DFT (PBE) gives calcite-type CoCO3 (+1.5% strain applied along the [0001] axis) a mean atomic volume of 9.6 Å³/atom. As measured, unstrained CoCO3 (R-3c) has a volume of 9.39 Å³/atom (diffraction).
MACE-MPA-0 (machine-learned potential) gives PdPt3Si4 in No. 38 (+1% strain applied along the [010] axis) a strain energy of 0.527 meV/atom and a σ (uniaxial, tension positive) of 1.176 GPa.
PBE+D3(BJ) gives SiC in No. 194 an E_form of 0.39 eV/atom. Experiment gives SiC (phase not stated) a formation enthalpy of -15 kcal/mol, or -0.325 eV/atom (298 K).
PBEsol+SOC predicts that Ca2Mg2HfScGe4 in No. 38 has an electronic density of states near the Fermi level (within about 0.2 eV) of 0.365 states/eV per atom.
DFT (PBE) predicts that AuAgSn2 in No. 156 has a mean atomic volume of 23.9 Å³/atom.
MACE-MPA-0 (machine-learned potential) predicts that Mg2ScTaO6 in No. 25 has a lowest optical phonon frequency at Γ (imaginary shown as negative) of -169.8 cm-1.
DFT (PBEsol) predicts that NaCoZr2F11 in No. 12 (-1% strain applied along the [010] axis) has a mean atomic volume of 14.1 Å³/atom. As measured, unstrained NaCoZr2F11 (C2/m) has a volume of 13.98 Å³/atom (293 K, diffraction).
HSE06@PBE gives Li2TaSbO6 in No. 148 a computed band-gap energy of 4.94 eV.